MgCd2Te3 [Cm], on the lattice of MgZn2Te3 by r²SCAN → calculated band gap 2.24 eV
alpha-PbO2-type germanium dioxide [Pbcn] by HSE → calculated band gap 3.81 eV; vs lab value: GeO2 (amorphous): optical gap = 5.6 eV (absorption edge, fused glass)
ordered Si0.5Ge0.5 [Pmma] by WC → calculated band gap 0.28 eV; vs lab value: Si0.5Ge0.5 (alloy, amorphous): optical gap = 1.43 eV (film, hydrogenated a-Si,Ge:H, about 50 at.% Ge, magnetron sputtered, Tauc plot)
Ga2Te5 [Cmc21] by r²SCANh → calculated band gap 1.40 eV; vs lab value: Ga2Te5 (I4/m): smallest direct gap = 1.36 eV (film, optical absorption corrected for scattering)
HfPt3 [Pm-3m], on the lattice of CrPt3 by rSCAN → calculated band gap 0.00 eV
D024 Pt3Ti by r²SCAN → calculated band gap 0.00 eV
Cu2Ni5V [I4/mmm], +2.4% biaxial strain parallel to (001) by HSE → calculated band gap 0.00 eV
C8H12S4 [P-1] by DD-RSH-CAM → calculated band gap 4.49 eV
MnIrCoPb [F-43m] by HSE → calculated band gap 0.00 eV
Pt3S8Sn [C2/m], -2.4% biaxial strain parallel to (100) by HSE → calculated band gap 1.79 eV
ordered In0.25Al0.75Sb0.75As0.25 [P3m1] by HSE → calculated band gap 0.33 eV
InGa5Al2As8 [C2] by r²SCAN → calculated band gap 1.09 eV